First-principles data

LaIrGe (space group I41md, No. 109), uniaxial strain ∥ [001]: +1.6%, transverse dimensions constant | DFT-PBEsol | calculated band gap: 0.00 eV [experiment: unstrained LaIrGe (tI12 (LaPtSi), I41md): band gap = 0 eV (a metal, no gap)]
CsKS (space group F-43m, No. 216) | GW (G0W0@PBE) | calculated band gap: 3.55 eV
GeInSbSe4, freestanding sheet | DFT-PBE | calculated band gap: 0.50 eV
ordered As2Se1.5S1.5, freestanding sheet, uniaxial ε = +1% along the shortest lattice translation | PBE0@PBE | calculated band gap: 3.19 eV
CrGeO3 (space group R-3, No. 148) | hybrid DFT (HSE06) | calculated band gap: 1.73 eV
zincblende SiC | PBE+D3 | calculated band gap: 1.36 eV [experiment: band gap = 2.2 eV (3C, bulk)]
Cs2SiF6 (space group Fm-3m, No. 225) | HSE06@PBE | calculated band gap: 9.38 eV
Tl2CdSnTe4 (space group I-42m, No. 121), uniaxial strain ε = +0.75% along [110] | PBE0@PBE | calculated band gap: 1.58 eV
Co2RuNi (space group P-6m2, No. 187) | DFT-PBEsol (remark: not the ground state) | calculated band gap: 0.00 eV
ScGaZnO4 (space group R3m, No. 160) | hybrid DFT (HSE06) | calculated band gap: 3.97 eV
SnZnSeTe (space group P3m1, No. 156) | DFT-PBE | calculated band gap: 0.42 eV
CdZnGa4O8 (space group C2/m) | DFT-PBE | calculated band gap: 0.75 eV
CuGaPCl (space group I212121, No. 24), (001)-plane biaxial strain: -1.5% | GLLB-SC | calculated band gap: 1.85 eV
Y3In2Al3N8 (space group Cm, No. 8), (001)-plane biaxial strain: -1.6% | DFT-PBEsol | calculated band gap: 1.19 eV
ZnO (space group P42/mnm) | HSE06@PBE | calculated band gap: 2.58 eV [experiment: ZnO (phase not stated): band gap = 3.2 eV (probably optical gap)]
PtSn4 (space group Ccce, No. 68), (001)-plane biaxial strain: -2.4% | DFT (LDA) | calculated band gap: 0.00 eV [experiment: unstrained PtSn4 (orthorhombic PtSn4 type, Ccce): band gap = 0 eV (metallic, no gap)]